Benchmark for Rb2MnF5 (P4/mmm)

Lattice constant c. Calculations give 4.151 Å with PBEsol and 4.154 Å with r2SCAN. In the lab it is 4.14 Å (single crystal, single-crystal X-ray diffraction).

Lattice constant a. Calculations give 5.994 Å with PBEsol and 6.021 Å with r2SCAN. Experiment gives 6.103 Å (tetragonal, 298 K, X-ray diffraction) and 6.1 Å (tetragonal).

Curie-Weiss temperature. Calculations give -170 K with r2SCAN+U fit to orders and -174 K with r2SCAN+U. In the lab it is -400 K (magnetic susceptibility).